DFT results

According to GGA-PBE, substitutional Fe on the Pt site in PtBaSi (No. 198) (1/8 substitution) has a density of states within about 0.4 eV of the Fermi level of 0.399 states/eV per atom, a spin polarisation near the Fermi level of -24.87 %, a net spin moment of the cell of 2.12 μB and a largest spin moment on one atom of 2.039 μB. At the r²SCAN level, substitutional In on the Ge site (5-fold site) in IrLaGe₃ (No. 107) (1/15 substitution) shows a density of states within about 0.4 eV of the Fermi level of 0.307 states/eV per atom. According to r²SCAN, substitutional Ga on the Sn site in Sn₃SiGe₄ (No. 215) (1/12 substitution) (remark: doubtful) has a density of states within about 0.4 eV of the Fermi level of 0.118 states/eV per atom. At the GGA-PBE level, WNbS₄ (No. 187) (remark: doubtful: the average over energy may be far from the value at the Fermi level itself, and can even change the other way) shows a density of states within about 0.4 eV of the Fermi level of 0.360 states/eV per atom. At the GFN1-xTB (tight binding) level, a neutral Pt interstitial in 1T-platinum diselenide (No. 164) (27-atom supercell at -1.5% (0001) epitaxial strain) shows a density of states within about 0.4 eV of the Fermi level of 0.441 states/eV per atom. At the GGA-PBE level, In₂B₂As₃P (No. 42) shows a density of states within about 0.4 eV of the Fermi level of 0.101 states/eV per atom and an energy of mixing from InBAs2 and InBP2 in the P-4m2 structure of 2.175 meV/atom. According to GGA-PBEsol, Ti₆CN₅ (No. 10) has a density of states within about 0.4 eV of the Fermi level of 0.378 states/eV per atom. According to optB88-vdW, Al₂NiCo (No. 10) has a density of states within about 0.4 eV of the Fermi level of 0.742 states/eV per atom, a spin polarisation near the Fermi level of -22.94 % and a largest spin moment on one atom of 0.505 μB. According to DFT-LDA, Ta at a substitutional site in niobium metal (Nb) (No. 229) (1/32 substitution) (remark: doubtful) has a density of states within about 0.4 eV of the Fermi level of 1.302 states/eV per atom. At the r2SCAN+rVV10 level, a neutral B vacancy in Zn₂Mg₆BN (No. 123) (40 atoms/cell) shows a density of states within about 0.4 eV of the Fermi level of 0.322 states/eV per atom. According to GGA-PBEsol, substitutional W on the Ta site in a sheet of PdTa₂S₆ (25% W-doped) has a density of states within about 0.4 eV of the Fermi level of 0.179 states/eV per atom. At the PBE+D3(BJ) level, a neutral Hg-on-Te antisite defect (next to 6 Hg) in Hg₂Sb₂Te₅ (No. 164) (36 atoms/cell) shows a density of states within about 0.4 eV of the Fermi level of 0.336 states/eV per atom. According to PBE+D3(BJ), GeSSe (P-3m1) has a density of states within about 0.4 eV of the Fermi level of 0.213 states/eV per atom. At the GGA-PBE level, a neutral N interstitial in PtTe (R-3m) (28-atom cell) shows a density of states within about 0.4 eV of the Fermi level of 0.472 states/eV per atom. At the GGA-PBE level, rutile-type iridium dioxide shows a density of states within about 0.4 eV of the Fermi level of 0.497 states/eV per atom, a Drude plasma energy (mean over directions) of 3.768 eV, a Drude plasma energy (in the basal plane) of 4.070 eV, a Drude plasma energy (along c) of 3.075 eV, a resistivity times mean free path, ρλ (mean over directions) of 12.16 10⁻¹⁶ Ω m² and a resistivity times mean free path, ρλ (in the basal plane) of 10.85 10⁻¹⁶ Ω m². At the rev-vdW-DF2 level, Ba substituting for Ac (8-fold site) in LiAc4HgGe2 (R-3m) (25% Ba) shows a density of states within about 0.4 eV of the Fermi level of 0.801 states/eV per atom. At the r²SCAN level, PbAu₄SiP₂Sb₂ (No. 38) shows a density of states within about 0.4 eV of the Fermi level of 0.351 states/eV per atom. At the r²SCAN level, Sc substituting for Zr in ZrNbC2 (R-3m) (25% Sc) shows a density of states within about 0.4 eV of the Fermi level of 0.280 states/eV per atom. At the rev-vdW-DF2 level, N substituting for O in alpha-SnO (P4/nmm) (under +1.2% of biaxial strain in the (001) plane, 25% N) shows a density of states within about 0.4 eV of the Fermi level of 0.211 states/eV per atom. At the LAK level, substitutional P on the S site (next to 3 Mo) in MoZrS₄ (No. 187) (1/16 substitution) shows a density of states within about 0.4 eV of the Fermi level of 0.233 states/eV per atom. According to GGA-PBE, Ge₇C (No. 215) has a density of states within about 0.4 eV of the Fermi level of 0.131 states/eV per atom, a shear modulus (Hill average) of 48.76 GPa, a Young's modulus (Hill average) of 119.8 GPa, a highest zone-centre vibration of the computed cell of 481.4 cm⁻¹, an energy of mixing from C and Ge in the Fd-3m structure of 304.0 meV/atom and a Poisson's ratio (Hill average) of 0.228. According to GGA-PBEsol, PdPTe (No. 8) has a density of states within about 0.4 eV of the Fermi level of 0.414 states/eV per atom. At the optB86b-vdW level, Co substituting for Al (next to 6 Al, 1 Cu and 4 Pt) in PtCuAl3 (P-3m1) (1 in 18) shows a density of states within about 0.4 eV of the Fermi level of 0.291 states/eV per atom, a spin polarisation near the Fermi level of -29.31 %, a net spin moment of the cell of 1.809 μB and a largest spin moment on one atom of 1.499 μB. At the GGA-PBE level, WC-type niobium mononitride shows a density of states within about 0.4 eV of the Fermi level of 0.131 states/eV per atom, a shear modulus (Hill average) of 213.1 GPa, a Young's modulus (Hill average) of 521.2 GPa, an elastic constant C11 of 565.5 GPa, an elastic constant C12 of 204.4 GPa and an elastic constant C13 of 131.9 GPa. When NbN (hexagonal epsilon, P63/mmc) is measured, the Young's modulus is 510 GPa (ceramic, 300 K, ultrasonic measurements). When NbN (hexagonal epsilon-NbN, P63/mmc) is measured, the shear modulus is 200.5 GPa (ceramic, 300 K, ultrasonic interferometry). According to SCAN, Si2GeSn (R3m) (under -2.4% of biaxial strain in the (0001) plane) has a density of states within about 0.4 eV of the Fermi level of 0.107 states/eV per atom. At the GGA-PBEsol level, a neutral Ag-on-Mg antisite defect in Ag₂Mg (No. 63) (36 atoms/cell) shows a density of states within about 0.4 eV of the Fermi level of 0.322 states/eV per atom. At the GGA-PBEsol level, substitutional Mn on the Co site (6-fold site) in nonacobalt octasulfide (Co₉S₈) (No. 225) (1/18 substitution) shows a density of states within about 0.4 eV of the Fermi level of 0.532 states/eV per atom. According to optB86b-vdW, In₂Ni₃Sb₂ (No. 8) has a density of states within about 0.4 eV of the Fermi level of 0.477 states/eV per atom. According to r²SCAN, S substituting for C (site 4 of 4) in TaMo2C3 (P-6m2) (16.7% S) has a density of states within about 0.4 eV of the Fermi level of 0.186 states/eV per atom. At the GGA-PBE level, indium (In) (No. 139) shows a density of states within about 0.4 eV of the Fermi level of 0.463 states/eV per atom. At the GGA-PBE level, In₄Au (No. 68) shows a density of states within about 0.4 eV of the Fermi level of 0.417 states/eV per atom. According to DFT-LDA, Cu₂TiZr (No. 8) has a density of states within about 0.4 eV of the Fermi level of 1.072 states/eV per atom.